{"compound": "orthorhombic AgInSn", "space_group": "Amm2", "method": "PBE+D3", "remark": "doubtful", "DOS within ~0.2 eV of EF [states/eV per atom]": 0.356}
{"compound": "monoclinic BiSb₃Se₃Te₃", "space_group": "Pm", "system": "neutral selenium on the tellurium site (next to 2 Bi and 1 Sb), 40-atom cell, from the pure elements", "method": "r2SCAN+rVV10", "remark": "doubtful: it includes the strain energy of another functional's geometry", "formation energy [eV]": -0.3}
{"compound": "monoclinic PdNiSi₂(100) slab", "space_group": "P2₁", "system": "13.4 Å film", "method": "PBE", "work function Φ [eV]": 4.9}
{"compound": "MnP-type PdGe(001) slab", "space_group": "Pnma", "system": "12.4 Å film", "method": "PBE", "remark": "doubtful: it includes the strain energy of another functional's geometry", "specific surface energy [J/m²]": 1.2}
{"compound": "WMo3Se6Te2", "space_group": "P3m1", "system": "neutral Te-on-Se antisite (site 3 of 6), 36-atom cell, from the pure elements", "method": "LDA", "remark": "doubtful: it includes the strain energy of another functional's geometry", "formation energy [eV]": 0.6}
{"compound": "WMo3N4", "space_group": "P-3m1", "system": "neutral W vacancy, 32-atom cell", "method": "r²SCAN", "remark": "doubtful: the average over energy may be far from the value at the Fermi level itself, and can even change the other way", "DOS within ~0.4 eV of EF [states/eV per atom]": 0.374}
{"compound": "TlBiS2", "space_group": "R-3m", "system": "(11-20) surface, 6.1 Å film", "method": "PBE", "work function Φ [eV]": 4.1}
{"compound": "Pb6S5Se", "space_group": "C2/m", "method": "PET-OMat-S (machine-learned potential)", "lowest zone-center optical phonon frequency (negative if imaginary) [cm-1]": 25.69}
{"compound": "WC-type MoC", "method": "PBEsol", "lattice constant a [Å]": 2.893, "c lattice constant [Å]": 2.808, "experiment": "a = 2.901, c = 2.786 Å (hexagonal, diffraction database reference)"}
{"compound": "C14 Laves phase TiFe₂", "method": "PBE", "remark": "doubtful", "lattice constant a [Å]": 4.764, "c lattice constant [Å]": 7.753, "experiment": "a = 4.787, c = 7.815 Å (MgZn2 type, X-ray diffraction)"}
{"compound": "InTe", "system": "free-standing 2D crystal", "method": "PBEsol", "VBM depth below vacuum [eV]": 5.5}
{"compound": "KLaO2", "space_group": "R-3m", "method": "SCAN", "computed largest spacing between adjacent energy levels near the Fermi level [eV]": 4.218, "computed occupied-unoccupied gap [eV]": 4.218}
{"compound": "trigonal GeSiCSn", "space_group": "P3m1", "system": "arsenic substitutional on tin, 1 in 9", "method": "PBE+D3(BJ)", "remark": "doubtful: it includes the strain energy of another functional's geometry", "energy of substitution [eV]": 1.5}
{"compound": "SrCu2O3", "space_group": "Pmmn", "system": "(100) surface, 9.9 Å film", "method": "MACE-MPA-0 (machine-learned potential)", "remark": "doubtful", "specific surface energy [J/m²]": 0.7}
{"compound": "smithsonite (ZnCO₃)", "space_group": "R3̄c", "system": "neutral carbon self-interstitial, 40-atom cell", "method": "PBEsol", "computed largest spacing between adjacent energy levels near the Fermi level [eV]": 1.897, "computed occupied-unoccupied gap [eV]": 1.897}
{"compound": "monoclinic ordered W₀.₅Mo₀.₅", "space_group": "P2₁/m", "method": "PBEsol", "computed VBM–CBM gap [eV]": 0.0}
{"compound": "InSbNi2O6", "space_group": "R3", "method": "TPSS", "remark": "not the ground state", "computed largest spacing between adjacent energy levels near the Fermi level [eV]": 0.239, "computed occupied-unoccupied gap [eV]": 0.239}
{"compound": "rhombohedral Lu₄Pt₂CoNiSb₄", "space_group": "R3m", "method": "PW91", "DOS within ~0.4 eV of EF [states/eV per atom]": 0.343}
{"compound": "cubic Au₂Bi", "space_group": "Fd3̄m", "system": "germanium substitutional on bismuth, 1 in 8", "method": "PBEsol", "remark": "doubtful", "DOS within ~0.4 eV of EF [states/eV per atom]": 0.236}
{"compound": "cubic Mn(001) slab", "space_group": "Fm3̄m", "system": "7.0 Å film", "method": "MEAM (force field)", "specific surface energy [J/m²]": 1.6}
{"compound": "trigonal VSiC₂", "space_group": "P3m1", "method": "PBEsol", "remark": "doubtful: it includes the strain energy of another functional's geometry", "ΔEf [eV/atom]": 0.1}
{"compound": "monoclinic SnPtS₂Se₂", "space_group": "Pm", "system": "neutral sulfur vacancy (next to 1 Pt and 2 Sn), 24-atom cell", "method": "optB88-vdW", "computed largest spacing between adjacent energy levels near the Fermi level [eV]": 0.532, "computed occupied-unoccupied gap [eV]": 0.532}
{"compound": "NbWMo", "space_group": "Fmm2", "system": "(010) surface, 9.0 Å film", "method": "PBE", "DOS within ~0.2 eV of EF [states/eV per atom]": 0.808}
{"compound": "alpha-WO₃(100) slab", "space_group": "P4/ncc", "system": "7.9 Å film", "method": "PBEsol", "computed min. direct gap [eV]": 1.665, "experiment": "bulk WO3 (P21/c): smallest direct gap = 3.5 eV (direct optical gap, photoelectrochemical)"}
{"compound": "trigonal Ga₅AlN₆(101̄0) slab", "space_group": "P31m", "system": "4.8 Å film", "method": "PBE0@PBE", "CBM depth below vacuum [eV]": 3.5}
{"compound": "WVO4", "space_group": "Cmmm", "system": "(100) surface, 13.2 Å film", "method": "r²SCAN", "remark": "not the ground state", "work function Φ [eV]": 4.7}
{"compound": "4H-CdI₂", "system": "free-standing 2D crystal, 1 layer", "method": "PBE+D3(BJ)", "CBM depth below vacuum [eV]": 3.8}
{"compound": "triclinic ordered Ga₀.₁₂₅Al₀.₈₇₅As₀.₅Sb₀.₅", "space_group": "P1", "system": "neutral arsenic on the antimony site (site 2 of 4), 32-atom cell", "method": "r²SCAN", "average nearest-neighbor outward relaxation at the defect site [Å]": -0.130, "displacement d_max of the most displaced host atom [Å]": 0.134}
{"compound": "trigonal Ge₃C", "space_group": "P3m1", "system": "neutral germanium vacancy (site 4 of 6), 32-atom cell, Ge-rich", "method": "PET-OMAD-S (machine-learned potential)", "formation energy [eV]": 0.1}
{"compound": "trigonal HfNbAlC", "space_group": "P3̄m1", "method": "r²SCAN", "remark": "doubtful: it includes the strain energy of another functional's geometry", "ΔEf [eV/atom]": -0.7}
{"compound": "monoclinic Ti₂W₃(100) slab", "space_group": "C2/m", "system": "19.3 Å film", "method": "rev-vdW-DF2", "work function Φ [eV]": 4.6}
{"compound": "orthorhombic Cd₃SeTe₂", "space_group": "Imm2", "method": "PBE", "lattice constant a [Å]": 4.572, "b-axis lattice constant [Å]": 13.71, "c lattice constant [Å]": 6.444, "density [g/cm3]": 5.521, "mean nearest-neighbor separation [Å]": 2.741, "separation of the closest pair of atoms [Å]": 2.683}